formula & symmetry & system & method & remark & enthalpy of formation [eV atom⁻¹] & experimental value \\
\hline
Pb2MgGeS4 & Pmm2 & - & LDA & - & -0.74 & - \\
CsKOsO4 & I-4 & - & MACE-MPA-0 (machine-learned potential) & - & -1.53 & - \\
bismuth telluride Bi₄Te₃ & R3̄m & - & r2SCAN+D4 & doubtful: it includes the strain energy of another functional's geometry & -0.20 & - \\
NaS2TaO7 & Cmcm & - & r2SCAN+D3(BJ) & - & -2.01 & - \\
vanadium(II) sulfide (VS) & P6₃mc & - & optPBE-vdW & doubtful: it includes the strain energy of another functional's geometry & -0.64 & VS (B8, P63/mmc): formation enthalpy -188 kJ/mol, or -0.974 eV/atom (298 K) \\
barium lanthanum tin oxide BaLa₂SnO₆ & P4/mmm & - & r2SCAN+rVV10 & doubtful: it includes the strain energy of another functional's geometry & -2.23 & - \\
Cu3SbSe4 & Pc & - & BLYP & doubtful: it includes the strain energy of another functional's geometry & -0.07 & Cu3SbSe4 (I-42m): formation enthalpy -178.6 kJ/mol (powder, 298 K, EMF) \\
hafnium molybdenum germanide Hf₄MoGe₃ & I4/mcm & - & PET-MAD-S 1.6 (machine-learned potential) & - & -0.64 & - \\
Mg6PbO8 & Fm-3m & - & vdW-DF-cx & - & -2.53 & - \\
Zn₃CdSi₄As₆Sb₂ & P1 & - & PBEsol & - & -0.07 & - \\
zirconium selenide ZrSe & P6̄2m & - & HSE06 & doubtful: it includes the strain energy of another functional's geometry & -1.19 & - \\
Al₄PBiSb₂ & I4̄2m & - & MACE-MPA-0 (machine-learned potential) & - & -0.15 & - \\
Sn4CdS4Te & I4/m & - & TPSS & doubtful: it includes the strain energy of another functional's geometry & -0.42 & - \\
Ru₃Co₂Ni₅ intermetallic & R3̄m & - & PBEsol & - & 0.29 & - \\
titanium niobium antimonide TiNbSb & I4/mmm & - & PBEsol & - & -0.43 & - \\
YHfPt₆ intermetallic & P4/mmm & - & HSE06 & - & -1.23 & - \\
Cd2Gd & Fd-3m & - & PBEsol & - & -0.32 & - \\
MnFe3Co2Ni2 & Amm2 & - & PBEsol & doubtful & 0.01 & - \\
SnTa2Se4 & C2/m & - & r2SCAN & doubtful: it includes the strain energy of another functional's geometry & -0.70 & - \\
CrGa₁₂ intermetallic & Im3̄ & - & SevenNet-l3i5 (machine-learned potential) & - & -0.01 & - \\
cobalt cyanamide (CoCN₂) & P6₃/mmc & - & PBEsol & - & 0.19 & - \\
indium copper selenide InCu₃Se₂ & C2/m & - & MACE-MPA-0 (machine-learned potential) & - & -0.15 & - \\
Fe9Co2Pt & P4/mmm & - & r2SCAN & - & -0.16 & - \\
TaAg & Pm-3m & - & OFR2 & - & 0.62 & - \\
Sc2Pb & P4/nmm & - & OFR2 & - & -0.48 & - \\
titanium ruthenium nickel silicide Ti₂RuNi₂Si₅ & I4mm & I4mm order with 56% unlike pairs & PBEsol & - & -0.51 & - \\
Ba₂RuPdZn intermetallic & Imm2 & - & SOGGA11 & - & -0.05 & - \\
magnesium niobium oxide MgNb₂O₅ & Cmcm & - & PBEsol & - & -2.61 & - \\
molybdenum platinum nickel silicide Mo₃Pt₂NiSi₃ & P3m1 & - & r2SCAN & - & 0.04 & - \\
cesium mercury thallium telluride CsHg₂TlTe₄ & I222 & - & PBEsol & - & -0.31 & - \\
LaZn₂In intermetallic & Cmcm & - & OFR2 & doubtful: it includes the strain energy of another functional's geometry & -0.47 & - \\
LuCuBi₂ intermetallic & P4/nmm & - & r2SCAN+SOC & - & -0.30 & - \\